According to PBE+D3(BJ), In3GaTeSe3 (space group P3m1, no. 156) (+1.2% (0001) biaxial strain) has a ΔE vs. the undeformed cell of 1.457 meV atom⁻¹ and a mean in-plane normal stress in the tension-positive convention of 0.790 GPa.
At the RPBE level, Ga4As3Bi (space group Pmm2) (+1.5% biaxial strain in the (001) plane) shows a DOS within ~0.2 eV of E_F of 0.010 states/eV per atom.
Measurements on Si3N4 (amorphous) find a band gap of 5.0 eV (stoichiometric). At the DFT (r2SCAN) level, β-Si3N4 shows a computed energy gap of 4.98 eV.
According to PET-OMAD-S+D3(BJ) (machine-learned potential), a sheet of ZrNBr (+2% biaxial strain in its plane) has a ΔE vs. the undeformed cell of 10.27 meV atom⁻¹ and an average in-plane stress (tensile positive) of 4.205 N/m.
At the DFT (PBE) level, CoAl3 (space group Pm-3m) (+1.5% uniaxial strain along [111]) shows a DOS within ~0.2 eV of E_F of 0.375 states/eV per atom, an average Fermi velocity of 5.449 10⁵ m/s, a ΔE vs. the undeformed cell of 1.585 meV atom⁻¹ and a stress along the uniaxial loading direction (positive for tension) of 2.314 GPa.
At the DFT (PBE) level, BaCd2P2 (space group P-3m1, no. 164) shows an atomic volume of 26.2 Å³ per atom.
At the DFT (PBEsol) level, delta-WN (space group P-6m2, no. 187) shows an isotropic aggregate V_P of 6.272 km/s, a transverse elastic wave velocity in the polycrystal of 3.295 km/s and a Debye temperature from elastic wave velocities of 508.2 K.
According to r²SCAN+rVV10, ReAg (space group Pm-3m, no. 221) has a DOS within ~0.2 eV of E_F of 0.900 states/eV per atom and an average Fermi velocity of 5.152 10⁵ m/s.
According to DFT (PBEsol), Au3Cu3Sn5Bi (space group P3m1, no. 156) (+2.4% (0001) biaxial strain) has an atomic volume of 21.5 Å³ per atom.
Measurements on NaVO2 (C2/m) find an ordered moment of 0.98 μB (powder, for V). According to DFT (PBE), NaVO2 (space group C2/m, no. 12) has a DOS within ~0.4 eV of E_F of 0.547 states/eV per atom and a highest spin magnetic moment among all atomic sites of 1.334 μ_B.
According to DFT (LDA), ordered In1.5Al0.5O3 (space group R3, no. 146) has a bulk modulus B_0 of 192 GPa.
At the LAK level, W2MnFe (space group P4/mmm, no. 123) (lattice parameters set to V2MnFe values) shows a computed energy gap of 0.00 eV.